Simulation summary

| Formula | Symmetry | Case | experiment | Functional | Remark | Result |
|---|---|---|---|---|---|---|
| CuGaCl2Br2 | Cm | - | - | PET-MAD-S 1.6+D3(BJ) (machine-learned potential) | - | lowest zone-centre optic mode frequency (negative when imaginary) 31.94 cm-1 |
| PdNi6Cu2Sn3 | P-3m1, No. 164 | - | - | r2SCAN | - | atomic volume 13.2 A^3/atom |
| cubic CsSnBr3 | Pm-3m, No. 221 | -1% equibiaxial strain in (110) | - | PBEsol | doubtful: the gap is so narrow that the bands may be crossed or inverted | theoretical VBM–CBM gap 0.12 eV |
| Si8GeCSn6 | Cm, No. 8 | +2.4% [001] uniaxial strain | - | PBE | - | unit-cell parameter a 14.23 Å; length of lattice vector b 8.203 Å; c lattice constant 8.229 Å; ρ_calc 4.317 g cm⁻³; average nearest-neighbor distance ⟨d_NN⟩ 2.375 Å; minimum first-shell coordination distance d_min of C 2.016 Å |
| NaPb | P4/mmm, No. 123 | - | NaPb (I41/acd): volume 31.04 Å³/atom (diffraction) | MACE-MPA-0 (machine-learned potential) | - | atomic volume 29.2 A^3/atom |
| Pb2SrP2O8 | R-3m, No. 166 | - | - | PBEsol | - | ρ_calc 6.702 g cm⁻³; average nearest-neighbor distance ⟨d_NN⟩ 1.754 Å; unit-cell parameter a 5.426 Å; c lattice constant 20.17 Å; ⟨d⟩ from the Pb site to its 10 NNs 2.749 Å |
| Ir3CoAl6 | P3m1, No. 156 | - | - | PET-OMat-S (machine-learned potential) | - | lowest zone-centre optic mode frequency (negative when imaginary) 68.58 cm-1 |
| ZrS2 | P42/nmc | - | - | SevenNet-l3i5 (machine-learned potential) | - | atomic volume 21.4 A^3/atom |
| IrCoNiSi6 | I4mm, No. 107 | -3% equibiaxial strain in (001) | - | PBE | - | unit-cell parameter a 3.753 Å; c lattice constant 17.47 Å; ρ_calc 6.454 g cm⁻³; average nearest-neighbor distance ⟨d_NN⟩ 2.338 Å; minimum first-shell coordination distance d_min of Co 2.300 Å; longest Co–X distance (X = first-shell neighbor) 2.331 Å |
| ordered Ga0.75Al0.25As | R3m, No. 160 | - | Ga0.75Al0.25As (alloy, F-43m): band gap 1.81 eV (film, 300 K, direct, reflectivity) | PBE | - | theoretical lowest direct band-gap energy E_dir 0.714 eV |
| zinc-blende AlAs | - | under an applied pressure of 3 GPa | AlAs (F-43m) at ambient pressure: band gap 2.16 eV | GW (G₀W₀@PBE) | - | theoretical VBM–CBM gap 2.01 eV |
| CdHgZnSe3 | P3m1, No. 156 | - | - | PET-OMat-S (machine-learned potential) | without LO-TO splitting | highest optical phonon frequency at Γ 203 cm-1 |